{"compound": "KSb", "space_group": "P2_1/c", "method": "DFT (PBEsol)", "formation energy [eV/atom]": -0.4, "measured": "formation enthalpy -82.42 kJ/mol, or -0.4271 eV/atom (298.15 K, National Bureau of Standards selected value)"}
{"compound": "In2SSiTe2", "space_group": "P3m1", "method": "DFT (PBEsol)", "remark": "doubtful: it relaxed to a cell whose proportions differ from the given one's by over 8%", "volume [Å³/atom]": 25}
{"compound": "CoCuGe2Y", "space_group": "I-4m2", "method": "DFT-LDA", "remark": "doubtful: it includes the strain energy of another functional's geometry", "formation energy [eV/atom]": -0.6}
{"compound": "C22H12S4", "space_group": "P-1", "method": "r2SCAN+rVV10", "remark": "doubtful: the cell isn't fully relaxed", "theoretical smallest direct gap [eV]": 1.747}
{"compound": "Pt5NiSb", "space_group": "P4/mmm", "method": "DFT (PBEsol)", "density of states within about 0.4 eV of the Fermi level [states/eV per atom]": 1.065, "largest spin moment on one atom [μB]": 0.625, "orbital moment of the most magnetic element [μB]": -0.013}
{"compound": "ramsdellite-type titanium dioxide", "method": "DFT (PBEsol)", "theoretical band gap [eV]": 2.6, "measured": "TiO2 (phase not stated): band gap 3.0 eV (bulk)"}
{"compound": "CH8AsN3O4", "space_group": "P2_1/c", "system": "at a pressure of 4 GPa", "method": "DFT-LDA", "theoretical band gap [eV]": 4.5}
{"compound": "O10Pb4Zr3", "space_group": "I4/mmm", "method": "DFT (r2SCAN)", "formation energy [eV/atom]": -2.5}